Mg2Pb3S5 (R-3m), +2% uniaxial strain along [1-100], other dimensions held / DFT-LDA / energy relative to the unstrained cell: 2.892 meV/atom / uniaxial stress, positive in tension: 2.062 GPa
rhombohedral Ti2GeN (R-3m) / DFT (PBEsol) / volume: 13 Å³/atom
monoclinic RhV (P2/m), +1% biaxial strain in the (001) plane / PET-OMat-S (machine-learned potential) / energy relative to the unstrained cell: 3.202 meV/atom / mean in-plane stress, positive in tension: 3.669 GPa
monoclinic ZrHfSr2O6 (Pm) / r²SCANh / volume: 18 Å³/atom
orthorhombic Ga6Ir2CeLa (Amm2), -1% biaxial strain in the (001) plane / HSE06 hybrid DFT / calculated band gap: 0.0 eV
cubic AlZnIr2 (Fm-3m) / r2SCAN meta-GGA / volume: 13 Å³/atom
PtTe2 (P-3m1) / r2SCAN meta-GGA / density of states within about 0.2 eV of the Fermi level: 0.377 states/eV per atom / mean Fermi velocity: 5.078 10⁵ m/s
NbBSe (R-3m) / HSE06+D3(BJ) / lowest optical phonon at the zone centre (negative if imaginary): 111.5 cm⁻¹
zinc-blende GaBi (F-43m) / HSE06 hybrid DFT / density of states within about 0.4 eV of the Fermi level: 0.054 states/eV per atom / highest zone-centre vibration of the computed cell: 192.1 cm⁻¹
rhombohedral SnPbBi2O6 (R-3) / r2SCAN meta-GGA / lowest optical phonon at the zone centre (negative if imaginary): 58.35 cm⁻¹ / mean lattice thermal conductivity at 300 K: 1.684 W/(m K) / lattice thermal conductivity across the c axis at 300 K: 1.794 W/(m K) / lattice thermal conductivity along the c axis at 300 K: 1.464 W/(m K) / mean lattice thermal conductivity at 300 K with a single isotope of each element: 1.685 W/(m K)
BCl3 (P63/m), at 3 GPa / PBEsol+D3 / volume: 20 Å³/atom; vs measured: BCl3 (P63/m) at ambient pressure: volume = 26.21 Å³/atom (diffraction)
orthorhombic Ga3InPAs3 (Pmm2) / GW (G0W0 from HSE06) / calculated smallest direct gap: 1.491 eV
tetragonal MoFr2OI5 (I4mm), -1.5% uniaxial strain along [110] / r²SCANh (remark: not the ground state) / largest spin moment on one atom: 0.474 μB / energy relative to the unstrained cell: 0.291 meV/atom / uniaxial stress, positive in tension: -0.142 GPa
kotulskite (PdTe) (P63/mmc), +1% biaxial strain in the (0001) plane / N12 / density of states within about 0.2 eV of the Fermi level: 0.512 states/eV per atom / mean Fermi velocity: 5.883 10⁵ m/s / energy relative to the unstrained cell: 2.076 meV/atom / mean in-plane stress, positive in tension: 1.728 GPa
monoclinic Ag2La2Mg2Si3Ge (C2) / HSE06 hybrid DFT / density of states within about 0.2 eV of the Fermi level: 0.352 states/eV per atom
Sr2Pt2GaGe (P4mm) / DFT (PBEsol) / lowest optical phonon at the zone centre (negative if imaginary): 23.68 cm⁻¹
Na2Rb2SSe (P4mm) / evGW0@r²SCAN / calculated band gap: 3.1 eV
tetragonal In2RhPt (P4/mmm) / DFT-LDA / formation energy: -0.4 eV/atom
monoclinic ordered Sn0.25Si0.75 (P2/m), on the lattice of GeSi3 / DFT (PBEsol) / density of states within about 0.2 eV of the Fermi level: 0.096 states/eV per atom
1T-VS2 / r²SCAN+rVV10 / net magnetic moment: 0.3 μB/atom
trigonal Th2NAsO (P3m1) / DFT (PBEsol) / calculated band gap: 0.8 eV
hexagonal PtZrGe (P-62m) / r2SCAN meta-GGA / formation energy: -1.0 eV/atom
Ta3Nb3As3SbP2 (C2) / AM05 (remark: doubtful: it includes the strain energy of another functional's geometry) / formation energy: -0.6 eV/atom
cubic Rh3ZrB (Pm-3m) / PBEsol+DMFT / largest lasting moment of a d shell in the paramagnet: 0.000 μB / largest instantaneous moment of a d shell: 1.213 μB
SnSi7 (R3), +4.5% biaxial strain in the (0001) plane, other dimensions held / MACE-MPA-0 (machine-learned potential) / energy relative to the unstrained cell: 34.36 meV/atom / mean in-plane stress, positive in tension: 5.713 GPa
CdMg3S2Te2 (Pm) / DFT-LDA / formation energy: -1.0 eV/atom
hexagonal Ti4C2AsP (P-6m2), on the lattice of Ti4C2SbP / r2SCAN meta-GGA / phonon-limited resistivity at 300 K: 80 μΩ cm
tetragonal Ru2SrGeAs (I4mm) / HISS (remark: without LO-TO splitting) / highest zone-center phonon frequency: 296 cm-1
half-Heusler PdYSb (F-43m) / TPSS / formation energy: -1.1 eV/atom
cubic Al8AuPt3 (Pm-3m) / r²SCAN+rVV10 / density of states within about 0.4 eV of the Fermi level: 0.352 states/eV per atom
B3 BeSe, +2.4% biaxial strain in the (111) plane, other dimensions held / AM05 / energy relative to the unstrained cell: 11.54 meV/atom / mean in-plane stress, positive in tension: 4.295 GPa
trigonal SnPd3Mg2 (P-3m1) / HSE06 hybrid DFT (remark: doubtful: it includes the strain energy of another functional's geometry) / formation energy: -0.9 eV/atom